First-principles data

Formula	Symmetry	Method	Formation energy per atom [eV atom⁻¹]	experimental value
NaRh6SnZn4	No. 139	r2SCAN	-0.35	-
CsCl-type CsF	Pm-3m	r2SCAN+rVV10	-2.87	CsF (B1, Fm-3m): formation enthalpy -530.8 kJ/mol (298 K)
V3TeCl7	P3m1	r2SCAN+U+rVV10	-1.29	-
Cl6ScTl3	No. 14	r2SCAN+rVV10	-1.75	-
CsMgN9	No. 148	r2SCAN	-0.07	-
CsFFeSe	No. 46	r2SCAN	-1.51	-
As4Pt3Th3	No. 220	r2SCAN+rVV10	-1.31	-
Mn2FeF6	P-31m	PBE	-2.14	-
Cs2S	No. 62	r2SCAN+rVV10	-1.28	formation enthalpy -339 kJ/mol (298 K)
LiBPO4F	P21	r2SCAN	-2.63	-
NpO2	No. 225	r2SCAN	-3.69	formation enthalpy -1074 kJ/mol, or -3.71 eV/atom (fluorite, 298 K, combustion calorimetry)
AlNiTh	No. 189	r2SCAN	-0.60	-
NiPdTe	No. 129	r2SCAN	-0.17	-
I2NaRb3	No. 164	r2SCAN+rVV10	-1.07	-
B6Li7	No. 187	PBE	-0.12	-
CsFe2HO4	No. 4	PBE	-1.15	-
CaCd2Sb2	P-3m1	PBE	-0.47	-
NpPdPb	P63/mmc	PBE	-0.19	-
K2NaSb	No. 191	PBE	-0.36	-
Ca9Ge	No. 139	r2SCAN	-0.13	-
LiNi7	No. 225	PBE	-0.03	-
Nb2O3	No. 83	r2SCAN	-2.50	-
NaMgF3	Pm-3m	r2SCAN	-3.46	NaMgF3 (Pnma): formation enthalpy -1702 kJ/mol (powder, 298 K, precipitation calorimetry)
GePtZr	No. 62	r2SCAN	-1.06	-
β-MgCl2	P-3m1	vdW-DF-cx	-2.05	MgCl2 (R-3m): formation enthalpy -641.32 kJ/mol, or -2.2156 eV/atom (298.15 K)
Co5Fe3Si6	No. 2	r2SCAN	-0.35	-
AsAt3Cd3	No. 38	r2SCAN+rVV10	-0.37	-
As2Co2O5	No. 5	r2SCAN+U	-1.29	-
FeGeO3 clinopyroxene	No. 15	r2SCAN	-1.61	-
CCrO5V	No. 2	r2SCAN	-2.10	-
Ca2MgO6W	No. 14	HSE06	-2.80	-
O12Ra4Si3Ti	No. 1	HSE06	-3.04	-